## MgHg₃SeTe₃ (R3m), on the lattice of MgCd3SeTe3
PET-MAD-S 1.6 (machine-learned potential) results
softest optical mode frequency at q = 0 (negative if unstable): 17.43 cm⁻¹

## AuIn2 (Fm-3m), +0.5% biaxial strain in the (110) plane
r²SCAN-L results
atomic volume: 24.8 Å^3/atom
experimental value: unstrained AuIn2 (Fm-3m): volume = 22.91 Å³/atom (diffraction)

## barium hexafluorostannate (BaSnF₆) (R-3)
PET-MAD-S 1.6 (machine-learned potential) results
enthalpy of formation: -3.39 eV per atom

## Mg₂CuAlSe₄ (I-42m), -3% biaxial strain in the (100) plane
DD-r²SCANH results
calculated direct gap E_g,dir: 3.326 eV

## Hg₃SbI₃ (Pm)
r²SCAN results
electron effective mass m*: 0.08 m₀

## h-boron nitride, at 8 GPa
HSE06+BSE results
remark: doubtful: the step to a band edge, which was taken from another method's bands, may not hold here
first bright exciton energy E_X: 5.375 eV

## BaWAs₃ (C2/m)
GGA-PBEsol results
remark: without LO-TO splitting
top zone-centre optical mode: 283 cm⁻¹

## C3A (Ca₃Al₂O₆) (I4/mmm)
GGA-PBEsol results
bulk modulus: 144 GPa

## 2H-WSe2 (P63/mmc), -1.5% uniaxial strain along [11-20]
rev-vdW-DF2 results
softest optical mode frequency at q = 0 (negative if unstable): 22.84 cm⁻¹
lattice thermal conductivity (κ_xx + κ_yy + κ_zz)/3 at 300 K: 35.83 W/m·K
κ_lat ⊥ c at 300 K: 52.56 W/m·K
c-axis phonon thermal conductivity κ_ph at T = 300 K: 2.365 W/m·K
directionally averaged lattice thermal conductivity at 300 K without isotope scattering: 38.58 W/m·K
experimental value: unstrained WSe2 (P63/mmc): thermal conductivity = 2.45 W/(m K) (along c, 295 K, time-domain thermoreflectance), thermal conductivity = 40 W/(m K) (in the basal plane, 295 K, time-domain thermoreflectance)

## Sc₄RuCo (I422)
HSE results
enthalpy of formation: -0.31 eV per atom

## SrO (P63/mmc)
vdW-DF2 results
softest optical mode frequency at q = 0 (negative if unstable): 125.2 cm⁻¹

## BeCdSn2SbAs3 (Cm), -1.2% biaxial strain in the (001) plane
r²SCAN results
a-axis length: 8.406 Å
lattice parameter b: 8.414 Å
lattice constant c: 7.232 Å
crystallographic density D_x: 5.589 g/cm3
mean nearest-neighbor separation: 2.420 Å
minimum distance from Sb to its nearest neighbors: 2.442 Å